B3LYP run on Al3NP2 (P3m1, trigonal) finished: calculated direct gap Eg,dir = 1.383 eV
vdW-DF run on B19 MoPt (remark: doubtful: the average over energy may be far from the value at the Fermi level itself, and can even change the other way) finished: DOS near EF (about ±0.2 eV) = 0.800 states/eV per atom
PBEsol run on Sc2InN3 (I4/mmm, tetragonal) finished: calculated density = 5.842 g/cm3, mean NN distance = 2.217 angstrom, length of lattice vector a = 3.202 angstrom, c = 13.69 angstrom, average distance from the In site to its 6 nearest neighbors = 2.292 angstrom
r2SCAN run on Ta2AsP (P-6m2, hexagonal) finished: heat of formation = -0.83 eV per atom
PBE run on zincblende aluminum monophosphide, ε = +2% along [111], all other strain components zero finished: calculated direct gap Eg,dir = 3.006 eV; vs measured: unstrained AlP (F-43m): smallest direct gap = 3.6 eV (298 K)
WC run on D022 VPt3 (I4/mmm, tetragonal) finished: total magnetic moment per atom = 0.11 μ_B/atom; vs measured: saturation moment per atom = 0.025 μB (4.2 K, high-field magnetization to 150 kOe)
PBEsol run on L12 scandium trialuminide, ε_biax = +0.8% in the (111) plane finished: DOS near EF (about ±0.2 eV) = 0.336 states/eV per atom, Fermi-surface average of vF = 7.022 10⁵ m/s, ħω_p (directional average) = 5.717 eV, in-plane Drude plasma frequency = 5.709 eV, intraband plasma frequency ωp (E ∥ c) = 5.733 eV, direction-averaged resistivity scaling figure of merit (ρ0λ) = 13.23 10⁻¹⁶ Ω m²
LDA run on VPd2 (Immm), on the lattice of TaPd2 finished: DOS near EF (about ±0.2 eV) = 0.961 states/eV per atom, Fermi-surface average of vF = 3.463 10⁵ m/s
GFN1-xTB (tight binding) run on zincblende beryllium telluride, ε_biax = +1.5% in the (001) plane finished: volume = 21.8 Å3/atom
PBEsol run on epsilon-titanium(II) hydride finished: volume = 7.0 Å3/atom; vs measured: volume = 7.25 Å³/atom (diffraction)
PBEsol on HSE06 bands + spin-orbit coupling run on AlGaP2 (R3m, rhombohedral) finished: isotropic average of the electron mobility at T = 300 K = 309.2 cm² V⁻¹ s⁻¹, electron mobility (⊥ c, 300 K) = 284.4 cm² V⁻¹ s⁻¹, 300 K electron mobility along the crystallographic c-axis = 358.8 cm² V⁻¹ s⁻¹, direction-averaged hole drift mobility at 300 K = 146.4 cm² V⁻¹ s⁻¹, basal-plane μp at 300 K = 159.3 cm² V⁻¹ s⁻¹, hole mobility μh along [001] at 300 K = 120.6 cm² V⁻¹ s⁻¹
PBEsol run on wurtzite InSb (P63mc), started as wurtzite finished: heat of formation = -0.06 eV per atom; vs measured: InSb (F-43m): formation enthalpy = -30.5 kJ/mol